1. TiSb₂ (I4/mcm), (1 0 1)-oriented surface, 6.5 Å film: r²SCAN theoretical E_gap 0.00 eV
2. YNbO₄ (P2₁), (1 0 0)-oriented surface, 15.3 Å film: HSE03 theoretical E_gap 3.76 eV; vs expt.: bulk YNbO4 (C2/c): band gap = 4.4 eV (transmittance)
3. Ca₉Sn₂GeO₃ (P3̄m1): GGA-PBE theoretical E_gap 0.00 eV
4. WGeSi (Cmcm): r²SCAN theoretical E_gap 0.00 eV
5. FeSi-type RuGe, (0 0 1)-oriented surface, 9.8 Å film: HSE theoretical E_gap 0.00 eV; vs expt.: bulk RuGe (B20 cubic, P213): band gap = 0.15 eV (ceramic, electrical resistivity)
6. V2AsP (Amm2): WC theoretical E_gap 0.00 eV
7. BiSbS3 (Pnma): HSE06@PBE theoretical E_gap 1.57 eV
8. ZrO₂, (100) film, about 10 Å thick: revPBE theoretical E_gap 3.60 eV
9. GaAl₃PAs₃ (R3m), (112̄0)-oriented surface, 4.0 Å film: GGA-PBE theoretical E_gap 1.92 eV
10. In₂AlGaO₆ (R3): PBE0@PBE theoretical E_gap 4.11 eV
11. GeSi₃ (Pmma), (1 1 0)-oriented surface, 4.1 Å film, hydrogen-capped: HSE06@PBE theoretical E_gap 3.39 eV
12. ZrVN₂ (R3̄m), (101̄0)-oriented surface, 3.6 Å film: r²SCAN theoretical E_gap 0.00 eV
13. GeSiO₄ (C222₁), (1 1 0)-oriented surface, 15.0 Å film: vdW-DF-cx theoretical E_gap 4.32 eV
14. ZnCd₃Se₄ (I4̄2m): HSE06@PBE theoretical E_gap 1.40 eV
15. BiSbSeTe₂ (R3m), sheet, 1 layer: HSE06@PBE theoretical E_gap 1.44 eV
16. BiSbSe₃ (R3m), sheet, 1 layer: DFT-LDA theoretical E_gap 0.61 eV